formula, symmetry, case, method, remark, calculated direct band gap [eV], measured
GaBAsP, R3m, +0.75% uniaxial strain along [1-100], HSE06@PBE, -, 1.929, -
YSc5N6, Pmmm, -, r²SCAN, -, 0.373, -
CdHg2Te3, P3m1, -, r²SCAN, doubtful: the gap is so narrow that the bands may be crossed or inverted, 0.023, -
Ge3Si5, Cm, +2% uniaxial strain along [100], LDA, -, 0.689, -
AlScO3, Pm-3m, -, HSE06, -, 3.858, -
GaB2N2Sb, Cm, -, SCAN, -, 0.481, -
Ga2AlBP4, Pm, "-4.5% biaxial strain in the (001) plane, other dimensions held", RPBE, -, 0.692, -
CdCl2 (cadmium dichloride), R-3m, +1.5% biaxial strain in the (0001) plane, rev-vdW-DF2, -, 3.274, "unstrained CdCl2 (R-3m): band gap = 6.4 eV (single crystal, near-normal-incidence reflectance)"
K2TaVO6, Fm-3m, -, LDA, -, 0.674, -
Sc5GaN6, P4/mmm, on the lattice of Sc5InN6, LDA (VWN), doubtful: the gap is so narrow that the bands may be crossed or inverted, 0.053, -
CsGeI2Br, Pmmm, at 1 GPa, HSEsol, -, 2.285, -
Na12Au2CuAgO8, Amm2, "-3% biaxial strain in the (001) plane, other dimensions held", HSEsol, -, 3.028, -